DFT results

## monoclinic Ni$_2$V$_3$SbO$_8$ (space group C2, monoclinic)
PBE+U results
largest local magnetic moment (spin contribution): 1.890 μ_B

## monoclinic Na$_2$TiMn$_3$O$_8$ (space group Cc, monoclinic)
r²SCAN results
largest local magnetic moment (spin contribution): 3.780 μ_B

## orthorhombic Eu$_6$O$_4$Cl$_3$Br (space group Pmn2$_1$, orthorhombic)
PBE+U results
largest local magnetic moment (spin contribution): 6.750 μ_B

## trigonal Ca$_3$Co$_2$Zn$_2$P$_4$ (space group P-3m1, trigonal)
GGA-PBE results
largest local magnetic moment (spin contribution): 0.390 μ_B

## FeCl2 (space group C2/m), +1.5% biaxial strain in the (001) plane
rev-vdW-DF2 results
remark: not the ground state
largest local magnetic moment (spin contribution): 3.453 μ_B
strain energy per atom: 2.167 meV/atom
avg. in-plane stress (+ = tension): 1.231 GPa
expt.: unstrained FeCl2 (hexagonal, R-3m): ordered moment 4.4 μB (for Fe, neutron diffraction)

## cubic strontium ferrate(IV)
PBE+U results
largest local magnetic moment (spin contribution): 3.651 μ_B
expt.: ordered moment 2.7 μB (cubic perovskite, for Fe, 77 K, stoichiometric, helical order)

## triclinic FeCoC$_2$O$_6$ (space group P-1, triclinic)
r²SCAN results
largest local magnetic moment (spin contribution): 3.670 μ_B

## CdCl2-type NiCl2 (space group R-3m)
B3LYP results
largest local magnetic moment (spin contribution): 1.585 μ_B
expt.: ordered moment 2.11 μB (CdCl2 type, for Ni)

## orthorhombic Nb$_3$Rh$_3$Co$_2$ (space group Pbam, orthorhombic)
GGA-PBE results
largest local magnetic moment (spin contribution): 0.310 μ_B

## tetragonal HfMoN$_2$F$_2$ (space group P-4m2, tetragonal)
rVV10 results
largest local magnetic moment (spin contribution): 1.783 μ_B

## orthorhombic CsNiSO$_4$ (space group Pnma, orthorhombic)
PBE+U results
largest local magnetic moment (spin contribution): 0.990 μ_B

## trirutile nickel tantalate, ferromagnetic order
PBEsol+U results
largest local magnetic moment (spin contribution): 1.714 μ_B
expt.: NiTa2O6 (tri-rutile, P42/mnm): ordered moment 1.93 μB (for Ni, 2 K, neutron powder diffraction)

## orthorhombic Sr$_4$Ni$_2$O$_7$ (space group Cmce, orthorhombic)
PBE+U results
largest local magnetic moment (spin contribution): 1.310 μ_B

## LiScMn2O4 (space group P4/nmm)
PBE+U results
largest local magnetic moment (spin contribution): 4.510 μ_B

## VOBrI, nanosheet
GGA-PBE results
largest local magnetic moment (spin contribution): 1.068 μ_B

## Mo4InS8 (space group F-43m)
rev-vdW-DF2 results
largest local magnetic moment (spin contribution): 0.193 μ_B

## Zr9Mo4Co (space group P63/mmc)
GGA-PBE results
largest local magnetic moment (spin contribution): 0.000 μ_B

## tetragonal LiSrV$_2$F$_{11}$ (space group I4/m, tetragonal)
r²SCAN results
largest local magnetic moment (spin contribution): 1.010 μ_B

## hexagonal GdNi$_2$Ga$_2$Al (space group P6/mmm, hexagonal)
PBE+U results
largest local magnetic moment (spin contribution): 6.940 μ_B

## Co4SnP8 (space group I41/a)
GGA-PBE results
largest local magnetic moment (spin contribution): 0.000 μ_B

## NiIBr, nanosheet, biaxial strain ε$_∥$ = +4%
PBEsol+U results
largest local magnetic moment (spin contribution): 1.490 μ_B

## tetragonal GdSeS (space group P4/nmm, tetragonal), [100]–[001] shear strain: +2.25%
GGA-PBE results
largest local magnetic moment (spin contribution): 6.729 μ_B
strain energy per atom: 1.248 meV/atom
τ: 0.810 GPa

## hexagonal Co$_2$InFeO$_5$ (space group P6$_3$/mmc, hexagonal)
r²SCAN results
largest local magnetic moment (spin contribution): 4.040 μ_B

## orthorhombic Sr$_4$V$_2$AgO$_9$ (space group Fmm2, orthorhombic)
PBE+U results
largest local magnetic moment (spin contribution): 0.650 μ_B

## tetragonal Ba$_2$TiMnO$_6$ (space group P4/mmm, tetragonal)
RPBE results
remark: not the ground state
largest local magnetic moment (spin contribution): 2.899 μ_B

## monoclinic Cu$_3$V$_2$CoO$_6$ (space group C2, monoclinic)
r²SCAN results
largest local magnetic moment (spin contribution): 2.640 μ_B

## rhombohedral MgNiTi$_2$O$_6$ (space group R3, rhombohedral), +2% (0001) biaxial strain, out-of-plane dimension fixed
PBEsol+U results
largest local magnetic moment (spin contribution): 1.752 μ_B

## FeSbO4 (space group F222)
r²SCAN results
largest local magnetic moment (spin contribution): 3.840 μ_B

## cubic InPb$_2$ReO$_6$ (space group Fm-3m, cubic)
GGA-PBEsol results
remark: doubtful
largest local magnetic moment (spin contribution): 1.433 μ_B

## rhombohedral Fe$_2$Co$_4$InAl (space group R-3m, rhombohedral), biaxial ε$_∥$ = +1.2%, (0001) plane
r²SCAN+rVV10 results
largest local magnetic moment (spin contribution): 2.962 μ_B

## rhombohedral Li$_3$Fe$_3$NbO$_8$ (space group R-3m, rhombohedral), uniaxially strained by +1.5% along [0001], zero transverse strain
GGA-PBE results
largest local magnetic moment (spin contribution): 3.866 μ_B
strain energy per atom: 0.743 meV/atom
stress along the uniaxial loading direction (positive for tension): 1.950 GPa

## hexagonal Na$_3$Li$_5$CrO$_6$ (space group P6$_3$cm, hexagonal)
r²SCAN results
largest local magnetic moment (spin contribution): 1.860 μ_B